DFT results

Ca3BN3 [P4/mmm] by r2SCANh -> volume 14.6 Å³ per atom [observed: volume = 14.78 Å³/atom (diffraction)]
CaLuTa2N4 [Pnnm] by r²SCAN -> magnetic moment 0.00 μB/atom
KBiClF6 [Cm] by HSE06 -> computed energy gap 2.73 eV
ZnBeGe2N4 [I-42m] by r²SCAN -> magnetic moment 0.00 μB/atom
NaSr2O [Cmme] by r²SCAN -> E_form -1.44 eV atom⁻¹
Y3Fe9Co2B4 [P6/mmm] by r²SCAN -> volume 12.7 Å³ per atom
Na2S2O7 [C2] by DD-r2SCANH -> computed energy gap 10.16 eV
Rb2PtAs2 [Cmcm] by r2SCAN+rVV10 -> shear modulus μ 12 GPa, Young's modulus E 31 GPa